Computed values

At the vdW-DF-C09 level, hexagonal close-packed Al shows a mean atomic volume of 16.6 A^3/atom. Measurements on Al (Fm-3m) find a volume of 16.60 Å³/atom (diffraction). According to r2SCAN+D3(BJ), SnHf2GeO8 (C222, orthorhombic) has a static ε_r of 10.5. According to DFT (PBEsol), SnCa2Se3 (P-3m1, trigonal) (remark: doubtful) has a static ε_r of 25.0. According to DFT (PBEsol), Pb2HfGeO8 (Cmm2, orthorhombic) (remark: doubtful: the gap is so narrow that the bands may be inverted) has a directionally averaged hole effective mass (harmonic mean) of 1.761 mₑ.